Simulation summary

| formula | space group | case | experiment | method | remark | result |
|---|---|---|---|---|---|---|
| Ga4Al2N3P3 | R3 | neutral Ga vacancy (next to 3 N and 1 P), 24-atom cell | - | TASK | - | net spin magnetization integrated over the cell 0.999 μ_B; maximum local spin moment 0.243 μ_B |
| HfTiInN | P-3m1 | - | - | DFT-r2SCAN | - | density of states N(E) averaged over approximately EF ± 0.4 eV 0.421 states/eV per atom |
| TiFe4Au | F-43m | neutral Ti-on-Au antisite, 24-atom cell | - | DFT-PBEsol | doubtful | density of states N(E) averaged over approximately EF ± 0.4 eV 0.960 states/eV per atom; DOS spin polarization near EF -16.07 %; net spin magnetization integrated over the cell 24.41 μ_B; maximum local spin moment 1.790 μ_B |
| low-temperature chromium(III) iodide | - | - | ordered moment 3 μB (for Cr, 4 K, neutron powder diffraction) | HISS | - | maximum local spin moment 3.377 μ_B |